Calculated properties

Q: What does SevenNet-l3i5 (machine-learned potential) give for K2GeCl6 [I4/m]?
A: The formation energy is -1.41 eV per atom.

In experiments on unstrained CaGe4O9 (hexagonal), the density is 4.61 g/cm³.
Task: estimate the DFT-r2SCAN result for CaGe4O9 [C2, #5] (+0.5% equibiaxial strain in (010)).
Answer: lattice constant a 7.254 Å, unit cell dimension b 11.07 Å, lattice parameter c 4.751 Å, density 4.602 g/cm3, average nearest-neighbor distance ⟨d_NN⟩ 1.809 Å and shortest O–neighbor distance in the first coordination shell 1.746 Å

When Fe3S4 (Fd-3m) is measured, the net moment is 0.534 μB/atom (at 5 K, from the saturation magnetisation, on a powder of microcrystals).
Task: estimate the r2SCAN+rVV10 result for Fe3S4 [C2/m].
Answer: total magnetic moment per atom 0.37 Bohr magnetons per atom

Task: estimate the DFT-r2SCAN result for TiCr2 [Fd-3m, #227] (+2.4% strain applied along the [111] axis).
Answer: calculated band-gap energy 0.00 eV

In experiments on unstrained MgSe (zinc blende, F-43m), the band gap is 4.05 eV (300 K).
Task: estimate the GLLB-SC result for wurtzite MgSe [P63mc] (-0.75% uniaxial strain along [1-100]).
Answer: calculated band-gap energy 5.03 eV

As measured, NiMoO4 (C2/m) has an ordered moment of 1.45 μB (for Ni, 1.5 K, neutron powder diffraction).
Task: estimate the DFT-r2SCAN result for wolframite-type NiMoO4 [P2/c] (spins parallel).
Answer: largest on-site spin moment 1.585 Bohr magnetons

Task: estimate the DFT-PBEsol result for SrBiFeTiO6 [R3, #146] (remark: not the ground state; doubtful).
Answer: CBM effective mass 2.78 m_0

Task: estimate the DFT-PBEsol result for TaNbP2 [P3m1, #156].
Answer: average volume per atom 18.8 Å3/atom

Q: What does RPA@r2SCAN give for CdZrN2 [P3m1, #156]?
A: The formation energy is -0.82 eV per atom.

Task: estimate the DFT-r2SCAN result for Zr2V2C3N [R-3m, #166].
Answer: formation energy -0.98 eV per atom

Q: What does TASK give for YScC3N6 [Cm]?
A: The median optical transition energy is 7.617 eV.

Task: estimate the DFT-HSE06 result for Co3CuN [Pm-3m].
Answer: total magnetic moment per atom 1.09 Bohr magnetons per atom

Task: estimate the DFT-PBEsol result for Rh21NiPt2 [Immm, #71].
Answer: near-Fermi-level density of states (DOS, window half-width ≈ 0.4 eV) 1.446 states/eV per atom, spin polarisation near the Fermi level -0.03 % and largest on-site spin moment 0.401 Bohr magnetons

Task: estimate the WC result for Zr2Ru3CoSi2Ge [Amm2, #38].
Answer: near-Fermi-level density of states (DOS, window half-width ≈ 0.2 eV) 0.606 states/eV per atom

Task: estimate the DFT-PBEsol result for Fe3Ir [P4/mmm] (+3.6% biaxial strain in the (001) plane, other dimensions held).
Answer: near-Fermi-level density of states (DOS, window half-width ≈ 0.2 eV) 0.679 states/eV per atom, spin polarisation near the Fermi level -17.86 %, largest on-site spin moment 2.781 Bohr magnetons, energy relative to the unstrained structure 43.87 meV/atom and average in-plane stress (tensile positive) 15.09 GPa

Task: estimate the DFT-PBEsol result for AgZn2GaO4 [Ama2, #40] (remark: doubtful: it relaxed to a cell whose proportions differ from the given one's by over 8%).
Answer: calculated band-gap energy 0.00 eV